Task: estimate the r²SCAN result for tetragonal ScTiZr6Cu4 (I4mm) (-2.4% biaxial strain parallel to (001)).
Answer: average volume per atom 18.3 A^3/atom

Q: What does PET-OMat-S (machine-learned potential) give for tetragonal Cu2ScAlS4 (I-42m)?
A: The average volume per atom is 19.8 A^3/atom.

Q: What does HSE06 give for wadsleyite (Mg2SiO4) (Imma)?
A: The average volume per atom is 9.6 A^3/atom.
As measured, Mg2SiO4 (Imma) has a volume of 9.61 Å³/atom (diffraction).

Q: What does HSE06+D3(BJ) give for Y2ZrN2 (R-3m)?
A: The average volume per atom is 16.1 A^3/atom.